First-principles data

According to PET-OMAD-S (machine-learned potential), tetragonal MgPb$_4$SSe$_4$ (I4/m, #87) has a bulk elastic modulus of 50 GPa.
According to CHGNet 0.3.0 (machine-learned potential), CuAu-ordered In$_{0.5}$Ga$_{0.5}$P (under biaxial strain of +1.2% in the (001) plane) has a strain energy of 0.876 meV atom⁻¹ and an avg. in-plane stress (+ = tension) of 0.499 GPa.
According to DFT-HSE06, SrTa2O6 (P4/mmm) (-1% biaxial strain in the (001) plane) has a calculated E$_g$ of 3.6 eV. Measurements on unstrained SrTa2O6 (Pnma) find a band gap of 4.4 eV (powder, diffuse-reflection absorption spectroscopy).
At the r2SCAN+D3(BJ) level, triclinic C$_{10}$H$_6$Se$_2$ (P$\bar{1}$, #2) (under biaxial strain of -1% in the (001) plane) shows a cell volume per atom of 11 A^3/atom. Experimentally, unstrained C10H6Se2 (P-1) has a volume of 12.25 Å³/atom (298 K, diffraction).
At the DFT-r2SCAN level, Pt2Pd3Ni3 (Pmmm) (on the lattice of Fe2Pd3Ni3) shows a DOS within ~0.2 eV of E$_F$ of 0.988 states/eV per atom, a near-E$_F$ spin polarization of -56.63 % and a largest on-site spin moment of 0.961 Bohr magnetons.
According to DFT-HSE06, orthorhombic InB$_3$N$_2$Sb$_2$ (Pmm2, #25) (using the InB$_3$N$_2$As$_2$ cell parameters) has a calculated E$_g$^dir of 0.397 eV.
At the DFT-r2SCAN level, monoclinic Sr$_2$CdPBi (P2$_1$/m, #11) shows an effective mass of electrons of 0.08 mₑ.
At the DFT-PBEsol level, rhombohedral Y$_2$Ru$_3$Ag (R$\bar{3}$m, #166) shows a DOS within ~0.2 eV of E$_F$ of 1.094 states/eV per atom.
According to mTASK, triclinic InSbS$_3$Se (P1, #1) has a calculated E$_g$ of 3.0 eV.
At the DFT-r2SCAN level, cubic TaW$_2$Ru (Fm$\bar{3}$m, #225) shows a ρ of 17.02 g/cm³, a mean distance to the closest neighbouring atom of 2.740 Å, an a-axis length of 6.329 Å and an average nearest-neighbor distance at the 8-coordinate Ru site of 2.740 Å.
At the DFT-PBEsol level, Mo2Ag2CoAl3 (P4mm) shows a lowest zone-centre optic mode frequency (negative when imaginary) of 99.07 cm^-1.
At the DFT-r2SCAN level, trigonal Gd$_2$Pd$_6$In (P$\bar{3}$m1, #164) (+1.5% uniaxial strain parallel to [0001]) shows a cell volume per atom of 19 A^3/atom.
According to evGW0@r2SCAN, triclinic C$_2$BrNO (P$\bar{1}$, #2) (using the C$_2$ClNO cell parameters) has a calculated E$_g$ of 6.2 eV.
At the HSE12s level, orthorhombic YbNiIn$_2$ (Cmcm, #63) (-3% uniaxial strain parallel to [010]) shows a calculated E$_g$ of 0.0 eV.
According to DFT-r2SCAN, tetragonal PdGa$_2$Br$_4$Cl$_2$ (I4/mmm, #139) has an effective mass of electrons of 0.41 mₑ.
According to DFT-HSE06, monoclinic Ta$_4$CoAl$_3$ (Cm, #8) has an enthalpy of formation of -0.2 eV/atom.